Computed values

ScNi3Al4 (space group Im-3m) | r²SCAN | density of states N(E) averaged over approximately E_F ± 0.4 eV: 0.746 states/eV per atom
MgTiO3 (space group Pnma), constrained to the MgSiO3 lattice | rigid-ion Morse (force field) (remark: without LO-TO splitting) | top zone-centre optical mode: 989 cm-1; vs observed: unstrained MgTiO3 (R-3): highest zone-centre phonon = 714 cm⁻¹ (powder, 293 K, Raman spectroscopy)